DFT results

Ca4LaO(BO3)3 in Cm
functional: DFT-LDA
elastic tensor component C33: 170 GPa
elastic tensor component C44: 32.1 GPa
elastic tensor component C66: 49.1 GPa

SrIn2As2 in P6_3/mmc
functional: RPBE
modulus of elasticity in shear (isotropic): 26.3 GPa
tensile modulus (isotropic): 64.1 GPa
polycrystalline Poisson's ratio ν: 0.217
elastic tensor component C11: 73.6 GPa
elastic tensor component C12: 17.7 GPa
elastic tensor component C13: 20.5 GPa

L21 Ni2ZrSn
functional: GGA-PBE
longitudinal sound speed c_l: 4.93 km/s
transverse sound velocity: 2.32 km/s
T_D: 306 K
measured: Debye temperature = 318 K (calorimetric, low-temperature specific heat)

Pb4Ga4GeS12 in P-42_1c
functional: rev-vdW-DF2
volume: 23.7 A^3/atom
measured: volume = 23.43 Å³/atom (293 K, diffraction)

β-K2SO4-type Tl2SeO4
functional: MS2
remark: it relaxed far from the starting structure
volume: 18.8 A^3/atom
measured: volume = 18.84 Å³/atom (291 K, diffraction)

Be4Si2O7(OH)2 in Cmc2_1
functional: r²SCANh
modulus of elasticity in shear (isotropic): 80.6 GPa
tensile modulus (isotropic): 179 GPa
polycrystalline Poisson's ratio ν: 0.111
elastic tensor component C11: 232 GPa
elastic tensor component C12: 7.9 GPa
elastic tensor component C13: 25.3 GPa

post-perovskite CaIrO3
functional: vdW-DF3-opt2
formation energy per atom: -1.91 eV/atom

delta-CsPbI3 in Pnma
functional: HSE06+D3
computed minimum direct energy gap: 3.24 eV

orthorhombic GdScO3
functional: r²SCAN+D3, with HSE06's ε∞
ε(0): 24.9
measured: static permittivity = 21 (orthorhombic perovskite, single crystal, 298 K)

sulvanite (Cu3VS4)
functional: r²SCAN
computed energy band gap: 1.19 eV
measured: band gap = 1.55 eV (powder, optical spectroscopy)

C15 LuRh2
functional: r²SCAN
formation energy per atom: -0.78 eV/atom

Ca3Ga3TaSi2O14 in P321
functional: HSE06+D3
volume: 12.1 A^3/atom
measured: volume = 12.34 Å³/atom (293 K, diffraction)

Heusler Ru2MnSi in Fm-3m
functional: SCAN
volume: 12.5 A^3/atom

In(OH)3 in R-3
functional: r²SCANh
computed energy band gap: 4.48 eV
measured: In(OH)3 (Im-3): band gap = 5.17 eV

BaGd2ZnO5 in Pnma
functional: DFT-LDA
ε(0): 21.7
measured: static permittivity = 17.2 (ceramic, at 9.8 GHz)

rock-salt EuS in Fm-3m
functional: PBE+D3
bulk modulus B_0: 57 GPa
measured: bulk modulus = 61 GPa (cubic)

HgSO4 in Pmn21
functional: HSE
a: 6.582 Å
b-axis length: 4.864 Å
c-axis lattice parameter: 4.910 Å
measured: a = 6.572, b = 4.778, c = 4.812 Å (diffraction, on the paper's own axes)

CsTi3Bi5 in P6/mmm
functional: BLYP, Reuss's bound, as under hydrostatic pressure
bulk modulus B_0: 14 GPa

hexagonal Mn5Si3
functional: r²SCANh
formation energy per atom: -0.23 eV/atom
measured: formation enthalpy = -48 kcal/mol (D88, 298 K)

rock-salt HfN
functional: GGA-PBE
elastic tensor component C33: 572 GPa
elastic tensor component C44: 114 GPa
elastic tensor component C66: 114 GPa
measured: C44 = 150 GPa (rock salt)

zircon (ZrSiO4)
functional: rev-vdW-DF2
elastic tensor component C33: 452 GPa
elastic tensor component C44: 104 GPa
elastic tensor component C66: 46.0 GPa
measured: C33 = 500.4 GPa (zircon, 293 K, resonant ultrasound spectroscopy), C44 = 113.1 GPa (single crystal, 295 K, adiabatic), C66 = 48.3 GPa (zircon, single crystal, 298 K, nonmetamict)

CuCrO2 in R-3m
functional: vdW-DF2
a: 3.054 Å
c-axis lattice parameter: 17.542 Å
measured: a = 2.977, c = 17.111 Å (delafossite)

Nb5Si3 in I4/mcm
functional: PET-OMat (a learned potential that was trained on PBE), at its own relaxed structure and not DFT's
volume: 16.3 A^3/atom
measured: volume = 16.03 Å³/atom (diffraction)

Tl2TeI6 in P2_1/c
functional: r²SCAN+D3
computed energy band gap: 1.73 eV
measured: optical gap = 1.47 eV (optical)